{"compound": "Cu3Ag", "space_group": "P4/nmm", "method": "r²SCAN", "rigidity modulus [GPa]": 33, "Young modulus [GPa]": 91}
{"compound": "tetragonal Tc2Al", "space_group": "#139", "method": "r²SCAN", "enthalpy of formation [eV per atom]": -0.46}
{"compound": "Ca2Ge3O8", "space_group": "C2/m", "method": "PBEsol, with the gap widened to HSE06's", "ion-clamped dielectric constant (E_g increased to the HSE06 value)": 3.3, "static relative permittivity ε_r with the bandgap opened to match HSE06": 11.0}
{"compound": "monoclinic Rb2BaO2", "space_group": "#14", "method": "PBE0", "net magnetization [Bohr magnetons per atom]": 0.00}
{"compound": "monoclinic Fe7Ni2", "space_group": "#12", "method": "GGA-PBEsol", "phonon contribution to the resistivity at T = 300 K along the best-conducting axis [μΩ·cm]": 6.77, "average phonon-limited current spin polarization [%]": 91, "magnitude of the average transport spin polarization (electron–phonon scattering only) [%]": 91, "maximum current spin polarization in any direction (electron–phonon scattering only) [%]": 95}
{"compound": "SbCl4F", "space_group": "I-4", "method": "HSE", "HSE06 minimum same-k energy spacing from the lowest conduction band to the next near the conduction band minimum (up to 5 eV) [eV]": 1.00, "limited density-of-states mass m_d for electrons with the HSE06 hybrid functional [m₀]": 0.704}
{"compound": "tetragonal Sr2CuWO6", "space_group": "#87", "method": "r2SCAN+U", "magnetization [T]": 0.00, "E(lowest non-FM order) − E(FM) [meV per magnetic atom]": -16}
{"compound": "orthorhombic ordered MgTe0.75S0.25", "space_group": "#25", "method": "r2SCAN+rVV10", "K_0 [GPa]": 43}
{"compound": "cubic ordered Sn0.5Ge0.5", "space_group": "#216", "method": "r2SCAN+rVV10", "width of the photon-energy range with indefinite permittivity [eV]": 0.00, "C* (CIE L*C*h)": 4, "lightness L*": 71, "a* (redness/greenness)": 4, "b*": -2, "solar absorptance α_s (flat surface) [%]": 54}
{"compound": "tetragonal RbCaSb", "space_group": "#129", "method": "DD-r2SCANH with spin-orbit coupling", "computed E_g [eV]": 2.73}
{"compound": "rhombohedral Sm2Ga2Te(0001) surface", "space_group": "#166", "method": "r2SCAN+rVV10", "surface energy per unit area [J/m2]": 1.24}
{"compound": "monoclinic Pb4SiS6", "space_group": "#9", "method": "r2SCAN+rVV10", "net magnetization [Bohr magnetons per atom]": 0.00}
{"compound": "orthorhombic MnPd2", "space_group": "#62", "method": "r2SCAN, quasi-harmonic to first order", "r2SCAN-calculated average linear thermal expansivity at T = 300 K [ppm/°C]": 12.88, "r2SCAN average linear TEC in the range 300–1000 K [ppm/°C]": 13.3, "average Grüneisen parameter at 300 K (r2SCAN)": 2.17, "thermal pressure coefficient αK_T at 300 K calculated with r²SCAN [MPa/K]": 5.80}
{"compound": "tetragonal ZnBeSi2N4", "space_group": "#82", "system": "temperature: 300, grain: 1", "method": "HSE", "c-axis κ_l at T = 300 K obtained by solving the BTE at the HSE06 level [W m-1 K-1]": 62.19}
{"compound": "monoclinic Cs6RbAs", "space_group": "#15", "method": "r²SCAN", "remark": "the magnetic order is undecided", "net magnetization [Bohr magnetons per atom]": 0.06}
{"compound": "wurtzite-derived Zn2PN3", "method": "derived from AMSET without the carriers' screening of phonons (r2SCAN's bands fitted to HSE06's, with spin-orbit coupling), and from the phonons' Boltzmann equation (r2SCAN)", "dimensionless figure of merit at 600 K, optimized over hole concentration, with the phonon thermal conductivity scaled from 300 K": 0.0493}
{"compound": "PbSb2O6-type CaSb2O6", "space_group": "P-31m", "method": "r²SCAN", "a-axis lattice thermal conductivity at 300 K (r2SCAN, phonon BTE) [W m-1 K-1]": 16.66, "κ_lat,b (300 K, BTE, r2SCAN) [W m-1 K-1]": 16.66, "c-axis lattice thermal conductivity at 300 K from the Boltzmann transport equation with r2SCAN [W m-1 K-1]": 6.12, "r2SCAN BTE mean free path Λ_50 at 50% thermal conductivity accumulation at 300 K [nm]": 45.4, "isotopically pure average lattice thermal conductivity at 300 K (r2SCAN, BTE) [W m-1 K-1]": 13.31, "four-phonon scattering fraction for heat-carrying modes at 300 K from the Boltzmann transport equation with r2SCAN [%]": 3.9}
{"compound": "InAlSeS2", "space_group": "Cmc21", "method": "r2SCAN+rVV10", "enthalpy of formation [eV per atom]": -0.95}
{"compound": "orthorhombic Ca2Cu3", "space_group": "#64", "method": "r²SCAN", "rigidity modulus [GPa]": 24, "Young modulus [GPa]": 63}
{"compound": "Zr3Te4S2", "space_group": "P3m1", "method": "rev-vdW-DF2", "enthalpy of formation [eV per atom]": -1.13}
{"compound": "tetragonal In4Se", "space_group": "#87", "method": "r2SCAN+rVV10", "computed E_g [eV]": 0.00}
{"compound": "Sn8Te7Se", "space_group": "R3m", "method": "r2SCAN+rVV10", "mass density [g/cm3]": 6.34, "energy relative to competing phases [meV atom⁻¹]": 10, "cohesive energy per atom [eV per atom]": 3.30, "total DOS at the Fermi energy [per eV per atom]": 0.00}
{"compound": "monoclinic Ga2Si2O7", "space_group": "#15", "system": "temperature: 300, mass of: O, mass: 64.0", "method": "Boltzmann equation in the hybrid HSE06, with O's mass set to 64", "average lattice thermal conductivity at 300 K from the Boltzmann transport equation (HSE06, mass of one element changed) [W m-1 K-1]": 6.92, "phonon thermal conductivity κ_ph in the best heat-conducting direction at 300 K from HSE06 Boltzmann transport, with the mass of one atomic species altered [W m-1 K-1]": 8.07, "phonon thermal conductivity κ_ph in the lowest-κ direction at 300 K, from the Boltzmann equation with the HSE06 hybrid functional and a modified mass for one element [W m-1 K-1]": 6.24, "HSE06 BTE anisotropy factor of κ_lat (max/min over directions) at T = 300 K with the mass of one atomic species changed": 1.29, "mean lattice thermal conductivity κ_l at 300 K from HSE06 Boltzmann transport, with all elements monoisotopic and one assigned a different mass [W m-1 K-1]": 6.96, "average fractional linewidth Γ/ω at T = 300 K from the HSE06 phonon BTE with a fictitious mass for one atomic species [%]": 1.13}
{"compound": "MnP-type CrP", "method": "GGA-PBEsol", "enthalpy of formation [eV per atom]": -0.66, "experiment": "formation enthalpy -124.2 kJ/mol (298.15 K, chemical vapour transport equilibria)"}